DFT results

vdW-DF gives monoclinic SrSnTe2 [Cm, monoclinic] a formation energy from the elements of -1.15 eV per atom. BEEF-vdW predicts that PtAl [Pm-3m] (on the lattice of PtCu) (remark: without LO-TO splitting) has a highest phonon wavenumber at q = 0 (without LO–TO splitting) of 245 1/cm. HSE06 gives cubic Mg3HgTe4 [P-43m, cubic] an atomic volume of 34.1 A^3/atom. r2SCAN predicts that rhombohedral Sn7STe6 [R-3m, rhombohedral] has a formation energy from the elements of -0.27 eV per atom. HISS+SOC predicts that MgIr2Sn2 [P-3m1] (+1.5% biaxial strain in the (11-20) plane) has a calculated bandgap energy of 0.00 eV. PET-MAD-S 1.6 (machine-learned potential) predicts that cubic TaIrSi [F-43m, cubic] (under uniaxial strain of -4.5% in the [111] direction) (remark: without LO-TO splitting) has a highest phonon wavenumber at q = 0 (without LO–TO splitting) of 337 1/cm. PET-OMAD-S (machine-learned potential) predicts that trigonal Cd5HgZn2Te8 [P3m1, trigonal] has a formation energy from the elements of -0.34 eV per atom. PBE0 gives rhombohedral Ga5As4Sb [R3m, rhombohedral] (at p = 6 GPa) a calculated lowest direct band-gap energy E_dir of 1.540 eV. AM05 gives SrCoRuGe2 [I-4m2] an atomic volume of 17.9 A^3/atom. revTPSS predicts that monoclinic CaOCl [C2/m, monoclinic] (remark: doubtful: it includes the strain energy of another functional's geometry) has a formation energy from the elements of -2.22 eV per atom. HSE06 predicts that tetragonal lanthanum vanadate (at p = 1.5 GPa) has a calculated bandgap energy of 4.65 eV. As measured, LaVO4 (monoclinic monazite, P21/c) at ambient pressure has a band gap of 3.5 eV (powder). r2SCAN predicts that W4TaN5 [P-6m2] has an atomic volume of 10.3 A^3/atom.